HSE06 hybrid DFT run on NaAsTe2 [Cc, monoclinic] finished: calculated VBM–CBM gap = 1.0 eV
HSE06 hybrid DFT run on pyrite-type SiP2 [Pa-3] finished: calculated VBM–CBM gap = 0.0 eV [measured: SiP2 (Pnma): optical gap 2.06 eV (5.5 K, A-exciton photoluminescence)]
HSE06 hybrid DFT run on GaPbI5 [I-4, tetragonal] finished: calculated VBM–CBM gap = 2.4 eV
DFT (PBEsol) run on SnCuLa [P6_3mc, hexagonal] finished: calculated VBM–CBM gap = 0.0 eV
HSE06 hybrid DFT run on Pb2CaO3 [I4/mmm, tetragonal] finished: calculated VBM–CBM gap = 2.1 eV
r²SCAN+rVV10 run on InI2Br [I4/mmm, tetragonal] finished: calculated VBM–CBM gap = 1.0 eV
r2SCAN meta-GGA run on NbTiYO6 [P2_1/m, monoclinic] finished: calculated VBM–CBM gap = 3.4 eV
r2SCAN meta-GGA run on Zn3Y2P4 [P6_3/mmc, hexagonal] finished: calculated VBM–CBM gap = 0.0 eV
HSE06+D3 run on PdSiS3 [Pmma, orthorhombic] finished: calculated VBM–CBM gap = 2.0 eV
an optimally tuned hybrid with spin-orbit coupling run on ZnRb4SbCl3 [Pmn2_1, orthorhombic] finished: calculated VBM–CBM gap = 1.8 eV
r²SCAN+rVV10 run on wurtzite InN [P6_3mc, hexagonal] finished: calculated VBM–CBM gap = 0.1 eV [measured: band gap 0.7 eV (approximate)]
HSE06 with spin-orbit coupling run on HfSeS2 [Pm, monoclinic] finished: calculated VBM–CBM gap = 1.8 eV